Hg7Cd24AuTe32 in P-42m; r2SCAN+rVV10; formation energy: -0.41 eV/atom
LuNbC₂ in R3̄m, rhombohedral, (101̄4) face; r2SCAN meta-GGA; work function: 3.97 eV
ordered Hf₀.₂₅Ti₀.₇₅ in P6/mmm, hexagonal; r2SCAN+rVV10; density: 7.24 g/cm³; energy above competing phases: 8 meV/atom; cohesive energy: 5.36 eV/atom; states at Fermi level: 0.63 per eV per atom
Cs12Ir3VF28 in Immm; r2SCAN meta-GGA (remark: the magnetic order is undecided); net magnetic moment: 0.09 μB/atom
B2 YIr in Pm-3m; r2SCAN meta-GGA; formation energy: -0.86 eV/atom; vs experimental value: formation enthalpy = -132 kJ/mol, or -0.683 eV/atom (powder, direct synthesis calorimetry at 1473 K)
BaCuSF in P4/nmm, tetragonal; HSE06 hybrid DFT; computed least direct gap: 2.76 eV; vs experimental value: band gap = 3.2 eV (optical measurement)
Y₆C₃I₂ in C2/m, monoclinic; r2SCAN meta-GGA; formation energy: -0.74 eV/atom
UAs2 in P4/nmm; r2SCAN+rVV10; bulk modulus: 92 GPa; vs experimental value: bulk modulus = 101 GPa (tetragonal anti-Cu2Sb type, powder, energy-dispersive X-ray diffraction under pressure)
Sr₂ZnS₃ in Pnma, orthorhombic; HSE06 hybrid DFT; computed least direct gap: 3.37 eV; computed band gap with spin-orbit coupling: 3.36 eV
PbY₄N₃ in P6₃/mmc, hexagonal, (101̄3) face; r2SCAN meta-GGA (remark: perhaps lowered by a distortion); surface energy: 1.46 J/m2
SrAg₄Ga₂ in I4/mmm, tetragonal; r2SCAN+rVV10; bulk modulus: 76 GPa
Sm₃BiO₆ in Ia3̄, cubic; r2SCAN meta-GGA; density: 7.60 g/cm³; energy above competing phases: 21 meV/atom
As₂TeSe₆ in C2/m, monoclinic; r2SCAN+rVV10; shear modulus: 16 GPa; Young's modulus: 43 GPa
HfSi₆Te₈ in R3̄, rhombohedral, (0001) face; r2SCAN+rVV10; ionization energy: 4.69 eV
trirutile-type Al₂TeO₆; r2SCAN, for its lowest face; surface energy: 1.52 J/m²; ionisation energy of the face: 7.43 eV
Cs₂ZnF₄ in I4/mmm, tetragonal; r2SCAN+rVV10; formation energy: -2.90 eV/atom